Simulation summary

VSnO<sub>4</sub> (Pnc2, #30) | r²SCAN0 | largest spin moment on one atom: 1.019 μB
BaMn2F7 (C2/c) | PBE+U | largest spin moment on one atom: 4.320 μB
CuMn<sub>2</sub>BiTe<sub>4</sub> (Cm, #8) | LDA | largest spin moment on one atom: 4.588 μB
Cd2MnWO6 (Fm-3m) | r²SCAN | largest spin moment on one atom: 4.150 μB
SrMnGe<sub>3</sub>O<sub>9</sub> (P-6c2, #188) | r²SCAN | largest spin moment on one atom: 2.870 μB
Fe4VC2Si (I4/mcm) | PBE | largest spin moment on one atom: 0.760 μB
EuAl<sub>2</sub>Sb<sub>4</sub> (Pnma, #62) | PBE+U | largest spin moment on one atom: 6.750 μB
copper chromium disulfide (R3m, #160), (0001) biaxial strain, ε = +2% | PBEsol+U | largest spin moment on one atom: 3.176 μB [observed: unstrained CuCrS2 (R3m): ordered moment = 2.37 μB (for Cr, by neutron diffraction)]
hexagonal barium vanadium sulfide | HSE06 | largest spin moment on one atom: 1.314 μB
DyBi<sub>2</sub>O<sub>4</sub>Br (P4/mmm, #123), lattice parameters set to DyBi<sub>2</sub>O<sub>4</sub>Cl values | rSCAN | largest spin moment on one atom: 4.851 μB
FeCl3, sheet | revTPSS | largest spin moment on one atom: 3.847 μB
CrFeBr<sub>6</sub>, sheet | revPBE (remark: not the ground state) | largest spin moment on one atom: 3.801 μB
Gd<sub>2</sub>GaAl<sub>5</sub> (Cmcm, #63) | PBE+U | largest spin moment on one atom: 6.950 μB
Li<sub>5</sub>Fe<sub>2</sub>V<sub>5</sub>O<sub>12</sub> (C2, #5) | r²SCAN | largest spin moment on one atom: 3.810 μB
MgCo<sub>3</sub>V<sub>4</sub>O<sub>12</sub> (C2/m, #12) | PBE+U | largest spin moment on one atom: 2.670 μB
Na<sub>3</sub>BiMn<sub>2</sub>O<sub>6</sub> (Fddd, #70) | r²SCAN | largest spin moment on one atom: 4.500 μB